Computed values

Within PBEsol, monoclinic ScAlTa<sub>2</sub>O<sub>8</sub> [#10] is found to have a static dielectric constant of 60.6.
cubic NaAg<sub>3</sub>HfS<sub>4</sub> [#215] (shear strain of +2.25% between the [001] and [110] directions) was studied in r2SCAN, where its static dielectric constant equals 6.8.
cubic NaYRuH<sub>6</sub> [#216] (under biaxial strain of -1.6% in the (111) plane) was studied in PBEsol, where its static dielectric constant equals 11.8.
Within r2SCAN, rhombohedral BeZn<sub>3</sub>STe<sub>3</sub> [#160] is found to have a static dielectric constant of 10.0.
Experimentally, Ca(La0.5Nb0.5)O3 (alloy, perovskite, P21/c) at ambient pressure has a static permittivity of 23 (ceramic, microwave frequency). Within r2SCAN, rhombohedral Ca<sub>2</sub>LaNbO<sub>6</sub> [#146] (P = 16 GPa) is found to have a static dielectric constant of 16.3.
Within r2SCAN, trigonal RbKCsRhH<sub>6</sub> [#156] is found to have a static dielectric constant of 6.8.
ilmenite-type ZnGeO<sub>3</sub> was studied in PBEsol, where its static dielectric constant equals 15.2.
orthorhombic K<sub>3</sub>AlP<sub>2</sub> [#72] (under biaxial strain of +0.8% in the (001) plane) was studied in r2SCAN (remark: doubtful), where its static dielectric constant equals 10.2.
SnHf2SiO8 [Cmmm] was studied in PBEsol, where its static dielectric constant equals 20.2.
Ba5SrB2P2O6 [P-6m2] was studied in PBEsol, where its static dielectric constant equals 15.5.
In the lab, CuAlS2 (I-42d) shows a static permittivity of 7.78 (average over crystal directions). Within PBEsol, tetragonal CuAlS<sub>2</sub> [#84] is found to have a static dielectric constant of 6.2.
Within N12, cubic Rb<sub>2</sub>LiScF<sub>6</sub> [#225] is found to have a static dielectric constant of 10.9.
Within PBEsol, Tl3NbS4 [I-43m] is found to have a static dielectric constant of 19.9.
tetragonal NaLi<sub>2</sub>BN<sub>2</sub> [#139] was studied in PBEsol, where its static dielectric constant equals 14.5.
As measured, unstrained Al2O3 (corundum, R-3c) has a static permittivity of 9.8 (possibly at 500 C). theta-Al<sub>2</sub>O<sub>3</sub> [#12] (-1.5% axial strain along [010] at fixed cross-section) was studied in PBEsol, where its static dielectric constant equals 8.7.
Within PBEsol, KMgPCl6 [P312] (remark: doubtful: two programs disagree under PBEsol) is found to have a static dielectric constant of 17.1.
Within r2SCAN, cubic K<sub>2</sub>LiAlH<sub>6</sub> [#225] is found to have a static dielectric constant of 9.0.
Within PBEsol, rhombohedral Zn<sub>3</sub>Ga<sub>2</sub>O<sub>6</sub> [#160] (remark: doubtful) is found to have a static dielectric constant of 12.5.
tetragonal ZnAl<sub>2</sub>Se<sub>4</sub> [#111] was studied in r2SCAN, where its static dielectric constant equals 8.5.
Measurements on MgF2 (P42/mnm) find a static permittivity of 5.5. Within PBEsol, rutile MgF<sub>2</sub> [#136] is found to have a static dielectric constant of 5.4.
triclinic ZnC<sub>4</sub>H<sub>4</sub>SeS<sub>3</sub> [#1] (P = 2 GPa) was studied in PBEsol, where its static dielectric constant equals 5.4.
rhombohedral CaPdAs<sub>2</sub>O<sub>6</sub> [#146] was studied in r2SCAN, where its static dielectric constant equals 7.8.
monoclinic Ga<sub>2</sub>AlP<sub>2</sub>As [#8] (+1.6% axial strain along [100] at fixed cross-section) was studied in r2SCAN, where its static dielectric constant equals 11.4.
In experiments on unstrained Sr2AlNbO6 (Fm-3m), the static permittivity is 31 (ceramic, microwave frequency). Within PBEsol, cubic double perovskite Sr<sub>2</sub>AlNbO<sub>6</sub> (under biaxial strain of +1% in the (110) plane) is found to have a static dielectric constant of 30.6.